DFT results

crystal  symmetry  system  functional  remark  net spin moment [μB/atom]  expt.
FeInF6 (iron indium fluoride)  R-3  -  hybrid DFT (HSE06)  not the ground state  0.62  -
Ni  Pm-3n  -  HSE12  -  1.00  Ni (Fm-3m): saturation moment per atom 0.605 μB (0 K, absolute saturation)
intermetallic MgNbCo2  P4/mmm  -  DFT (PBEsol)  -  0.16  -
intermetallic FePtCoNi5  P4/mmm  -  hybrid DFT (HSE06)  -  1.26  -
FeCN2  R-3m  on the lattice of MnCN2  WC  -  0.00  -
FePO  P21/c  -  AM05+SOC  -  0.33  -
Sr2MnZnO2Se2  Cm  -  r2SCANh  -  0.00  -
awaruite (FeNi3)  -  -2% uniaxial strain along [110]  DFT (PBEsol)  -  1.17  unstrained FeNi3 (Pm-3m): saturation moment per atom 1.183 μB (magnetic induction)